Within DFT (PBEsol), Cu8SeS4Te3 (Cmm2) is found to have a mean atomic volume of 17.4 A^3/atom. Within DFT (PBE), ordered Mg₀.₅Zn₀.₅F₂ (I4₁/a) is found to have an electron effective mass of 0.50 m_0. GaIn₅Te₂Se₄ (P3m1) (biaxially strained by +2.4% in the (0001) plane) was studied in PBE+D3(BJ), where its ε_zz (z normal to the (0001) plane) equals -1.957 %. Sb (Pm-3m) (pressurized to 1.5 GPa) was studied in r2SCAN meta-GGA (remark: doubtful: the k-mesh, or the interpolation on it, may be too coarse), where its lattice parameter a equals 3.066 Å, its ρ equals 7.015 g/cm³, its mean nearest-neighbour (NN) spacing equals 3.066 Å, its shortest bond length from Sb to its first coordination sphere equals 3.066 Å, its distance from Sb to its farthest first-shell neighbor equals 3.066 Å and its volume change equals -2.689 %. Experiment gives Sb (Pm-3m) at ambient pressure a = 3.16 Å (diffraction). Experiment gives Sb (rhombic) at ambient pressure a density of 6.62 g/cm³. Within r2SCAN meta-GGA, ordered Sn₀.₂₅Si₀.₇₅O₂ (P2/m) (-1.5% strain applied along the [001] axis) is found to have a mean atomic volume of 8.8 A^3/atom. Within SevenNet-l3i5 (machine-learned potential), alpha-Sn (Fd-3m) (remark: without LO-TO splitting) is found to have a highest-frequency Γ mode without LO–TO splitting of 153 cm⁻¹. In the lab, Sn (alpha-Sn, diamond structure, Fd-3m) shows a highest zone-centre phonon of 197 cm⁻¹ (film, Raman spectroscopy). SiGe (Pmma) (-2.4% uniaxial strain along [001]) was studied in GFN1-xTB (tight binding), where its mean atomic volume equals 22.9 A^3/atom. Within DFT (PBE), Mg3Zn3Ga4N8 (C2) (remark: doubtful: it includes the strain energy of another functional's geometry) is found to have a formation enthalpy of -0.23 eV atom⁻¹. Ruddlesden-Popper SnSr₂O₄ (I4/mmm) (biaxially strained by +0.8% in the (110) plane) was studied in PET-OMAD-S (machine-learned potential), where its E_strained − E_unstrained equals 1.271 meV/atom and its avg. in-plane stress (+ = tension) equals 1.714 GPa. sapphire (Al₂O₃) (pressurized to 15 GPa) was studied in DFT (PBE), where its softest optical mode frequency at q = 0 (negative if unstable) equals 314.8 cm⁻¹ and its relative permittivity ε_r (electronic contribution, averaged over directions) equals 3.219. When Al2O3 (R-3c) at ambient pressure is measured, the electronic permittivity is 3.1 (single crystal, 300 K). Zr₂NbGeO₈ (P-4m2) was studied in DFT (PBE), where its formation enthalpy equals -2.62 eV atom⁻¹. ordered W₀.₅Mo₀.₅ (Cmmm) (biaxially strained by -2.4% in the (001) plane) was studied in DFT (PBE) (remark: without LO-TO splitting), where its highest-frequency Γ mode without LO–TO splitting equals 243 cm⁻¹. A sheet of HfPt2SSe5 (-2% uniaxial strain along a shortest lattice vector) was studied in DFT (PBE), where its lateral strain ε_lat (in-plane) equals 0.514 %. Au₂PtAg (P-6m2) was studied in DFT (PBE), where its mean atomic volume equals 17.2 A^3/atom. Within GW (G0W0 from LDA), HfNF (F-43m) (-2.4% strain applied along the [111] axis) (remark: doubtful: the step to a band edge, which was taken from another method's bands, may not hold here) is found to have a calculated smallest direct gap of 5.602 eV. Within PET-MAD-S 1.6 (machine-learned potential), CsCl-type CsBr (Pm-3m) is found to have a mean atomic volume of 40.4 A^3/atom. Within optB88-vdW, Pt₂NbSe₆ (P-3m1) (shear strain of +5.4% between the [1-100] and [0001] directions) is found to have a DOS near E_F (about ±0.2 eV) of 0.367 states/eV per atom. ordered CdS₀.₅Se₀.₅ (P3m1) was studied in DFT (PBEsol), where its formation enthalpy equals -0.58 eV atom⁻¹. CaMg2Bi2 (P-3m1) was studied in DFT (PBE), where its mean atomic volume equals 30.7 A^3/atom. In experiments on it, the volume is 29.76 Å³/atom (diffraction). Within DFT (PBE), Ba2TiSnO6 (Amm2) is found to have a calculated energy gap of 1.53 eV. Ba2CdB6O12 (R-3) was studied in DFT (PBEsol), where its ρ equals 4.206 g/cm³, its mean nearest-neighbour (NN) spacing equals 1.533 Å, its lattice parameter a equals 7.142 Å, its lattice parameter c equals 17.26 Å and its Cd-site bond length averaged over the 6 nearest neighbours equals 2.314 Å. In experiments on it, a = 7.143, c = 17.405 Å (X-ray diffraction). HfZrIn6 (I4mm) was studied in DFT (PBEsol), where its calculated energy gap equals 0.00 eV. Within PBE+D3(BJ), InSb₃Se₃Te₃ (Cm) is found to have a formation enthalpy of -0.22 eV atom⁻¹. Within r2SCAN meta-GGA, ZnMg₅Te₆ (P31m) is found to have an electron effective mass of 0.20 m_0.